* RbCu2TaSe4 [#40]: r²SCAN+rVV10 volume 26.1 Å3/atom [measured: volume 26.66 Å³/atom (diffraction)]
* Sb2SiSe4 [R3m]: vdW-DF-cx volume 24.4 Å3/atom
* PTO (PbTiO3) [#38]: r²SCAN+rVV10 volume 12.4 Å3/atom [measured: PbTiO3 (P4mm): volume 12.66 Å³/atom (90 K, diffraction)]
* samarium(III) arsenate (SmAsO4) [#141]: DFT-r2SCAN volume 13.8 Å3/atom
* Mg4Mn5Te3O18 [C2/c]: r²SCAN+U volume 11.9 Å3/atom
* PdCu [I41/amd]: DFT-r2SCAN volume 13.3 Å3/atom [measured: PdCu (Pm-3m): volume 13.34 Å³/atom (diffraction)]
* HfGe2O6 [#15]: DFT-HSE06 volume 14.1 Å3/atom
* YCo12B6 [#166]: DFT-r2SCAN volume 9.8 Å3/atom
* LiSb2Te4 [#166]: r²SCAN+D4 volume 30.0 Å3/atom
* Y3Ni7B2 [#194]: DFT-r2SCAN volume 13.1 Å3/atom
* Ba2SrTi2O7 [#107]: r²SCAN+rVV10 volume 13.7 Å3/atom
* GaCr8Ti7F48 [#139]: r²SCAN+U volume 15.2 Å3/atom